First-principles data

Formula & Symmetry & System & Theory & Remark & Result & experiment \\
\hline
Ga$_2$HfMg & P4/mmm & - & vdW-DF-C09 & - & min. optical phonon freq. at Γ (imag. as negative) 115.0 cm⁻¹ & - \\
PtLaBr & P$\bar{3}$m1 & - & r²SCAN+D3(BJ) & - & mean atomic volume 29.3 Å³/atom & - \\
Ga$_2$PtRu & P4/mmm & - & HSE06 & - & calculated bandgap energy 0.00 eV & - \\
NbMo2C & Cmcm & on the lattice of NbV2C & HSE06 & without LO-TO splitting & highest-frequency Γ mode without LO–TO splitting 657 cm⁻¹ & - \\
NbNi2In & P4/mmm & - & OFR2 & - & density of states within about 0.2 eV of the Fermi energy 0.723 states/eV per atom; ⟨v$_F$⟩ 3.123 10⁵ m/s & - \\
B$_7$NP$_6$ & R3 & keeping the B$_7$NAs$_6$ lattice & TASK & - & calculated direct band gap 3.112 eV & - \\
Bi2Te3 & R-3c & - & PBEsol & - & mean atomic volume 37.3 Å³/atom & Bi2Te3 (R-3m): volume 33.87 Å³/atom (diffraction) \\
Hf10PbSi & C2/m & - & BEEF-vdW & - & density of states within about 0.4 eV of the Fermi energy 0.967 states/eV per atom & - \\